Within DFT-PBEsol, MoTa2 in Fmmm, orthorhombic is found to have a mass per unit volume of 15.07 g/cm³, a nearest-neighbor distance averaged over all atoms of 2.711 Å, a unit cell dimension a of 3.211 Å, a b of 4.675 Å, a c lattice constant of 13.44 Å and a mean Ta-site bond distance (CN = 8) of 2.807 Å.
WZ InP was studied in DFT-PBE, where its mass per unit volume equals 4.589 g/cm³, its nearest-neighbor distance averaged over all atoms equals 2.576 Å, its unit cell dimension a equals 4.203 Å, its c lattice constant equals 6.896 Å and its minimum distance from In to any other atom equals 2.576 Å. As measured, InP (P63mc) has a = 4.142, c = 6.801 Å (nanostructure, X-ray diffraction). As measured, InP (cubic, F-43m) has a density of 4.79 g/cm³.
AlAs2B3N2 in Pmm2, orthorhombic was studied in rVV10, where its mass per unit volume equals 3.501 g/cm³, its nearest-neighbor distance averaged over all atoms equals 1.673 Å, its unit cell dimension a equals 2.607 Å, its b equals 5.509 Å, its c lattice constant equals 7.836 Å and its average distance from the As site to its first coordination shell equals 2.112 Å.
Within DFT-PBE, ordered Ga1.5In1.5N2As in Cm, monoclinic is found to have a mass per unit volume of 6.001 g/cm³, a nearest-neighbor distance averaged over all atoms of 2.105 Å, a unit cell dimension a of 19.17 Å, a b of 3.656 Å, a c lattice constant of 5.995 Å and a lattice parameter β (conventional cell) of 90.37 deg.
Within DFT-PBE, Ag2BiCu7Sn2 in P3m1, trigonal is found to have a mass per unit volume of 9.354 g/cm³, a nearest-neighbor distance averaged over all atoms of 2.689 Å, a unit cell dimension a of 4.511 Å, a c lattice constant of 11.15 Å and a mean Bi-site bond distance (CN = 14) of 2.999 Å.
NSTa in P2_1/c, monoclinic was studied in DFT-r2SCAN, where its mass per unit volume equals 9.251 g/cm³, its nearest-neighbor distance averaged over all atoms equals 2.224 Å, its unit cell dimension a equals 5.437 Å, its b equals 5.585 Å, its c lattice constant equals 5.430 Å and its lattice parameter β (conventional cell) equals 98.72 deg.
PbSSeSn in P4/mmm, tetragonal was studied in DFT-PBEsol, where its mass per unit volume equals 6.952 g/cm³, its nearest-neighbor distance averaged over all atoms equals 2.962 Å, its unit cell dimension a equals 4.189 Å, its c lattice constant equals 5.947 Å and its mean Sn-site bond distance (CN = 6) equals 2.966 Å.
AlC2Ti3 MAX phase was studied in DFT-PBE, where its mass per unit volume equals 4.218 g/cm³, its nearest-neighbor distance averaged over all atoms equals 2.235 Å, its unit cell dimension a equals 3.079 Å, its c lattice constant equals 18.66 Å and its average distance from the Ti site to its first coordination shell equals 2.138 Å. Measurements on it find a density of 4.25 g/cm³ (hexagonal MAX phase, theoretical density) and a = 3.075, c = 18.578 Å (312 MAX phase).
Within DFT-PBEsol, Sn3SiC4 in P-43m (+1% biaxial strain in the (001) plane) is found to have a mass per unit volume of 6.194 g/cm³, a nearest-neighbor distance averaged over all atoms of 2.026 Å, a shortest C–neighbor distance in the first coordination shell of 1.935 Å, a longest C–neighbour distance in the first coordination sphere of 2.178 Å and an out-of-plane strain normal to (001) of -0.907 %.
MoW2 in P-3m1, trigonal was studied in DFT-PBEsol, where its mass per unit volume equals 16.45 g/cm³, its nearest-neighbor distance averaged over all atoms equals 2.725 Å, its unit cell dimension a equals 4.454 Å, its c lattice constant equals 2.725 Å and its mean Mo-site bond distance (CN = 8) equals 2.725 Å.
Within DFT-PBEsol, monoclinic O2Zr in P2_1/c, monoclinic is found to have a mass per unit volume of 5.856 g/cm³, a nearest-neighbor distance averaged over all atoms of 2.084 Å, a unit cell dimension a of 5.131 Å, a b of 5.215 Å, a c lattice constant of 5.297 Å and a lattice parameter β (conventional cell) of 99.58 deg. When O2Zr (P21/c) is measured, the density is 5.68 g/cm³ (α, monoclinic, 293 K) and a = 5.148, b = 5.203, c = 5.316 Å (on the paper's own axes).
Within DFT-PBE, CoSi in Pnma is found to have a mass per unit volume of 6.201 g/cm³, a nearest-neighbor distance averaged over all atoms of 2.281 Å, a unit cell dimension a of 5.332 Å, a b of 2.914 Å, a c lattice constant of 5.999 Å and a mean Co-site bond distance (CN = 10) of 2.501 Å. In the lab, CoSi (B20, P213) shows a density of 6.5 g/cm³.
half-Heusler HfNiSi (under biaxial strain of -3% in the (001) plane) was studied in DFT-PBEsol, where its mass per unit volume equals 9.776 g/cm³, its nearest-neighbor distance averaged over all atoms equals 2.448 Å, its shortest Hf–neighbor distance in the first coordination shell equals 2.448 Å, its longest Hf–neighbour distance in the first coordination sphere equals 2.448 Å and its out-of-plane strain normal to (001) equals 2.337 %.
MoSSe3Ta in P3m1, trigonal was studied in PBE+D3(BJ), where its mass per unit volume equals 7.601 g/cm³, its nearest-neighbor distance averaged over all atoms equals 2.520 Å, its unit cell dimension a equals 3.319 Å, its c lattice constant equals 12.50 Å and its mean Ta-site bond distance (CN = 6) equals 2.573 Å.
Within DFT-PBEsol, BBaF2GaO3 in P-62c, hexagonal is found to have a mass per unit volume of 5.153 g/cm³, a nearest-neighbor distance averaged over all atoms of 1.767 Å, a unit cell dimension a of 4.878 Å, a c lattice constant of 9.504 Å and a mean Ga-site bond distance (CN = 5) of 1.901 Å.
AgFeH4 in Cmmm, orthorhombic was studied in rev-vdW-DF2, where its mass per unit volume equals 5.574 g/cm³, its nearest-neighbor distance averaged over all atoms equals 1.708 Å, its unit cell dimension a equals 6.007 Å, its b equals 6.326 Å, its c lattice constant equals 2.630 Å and its mean Ag-site bond distance (CN = 4) equals 1.882 Å.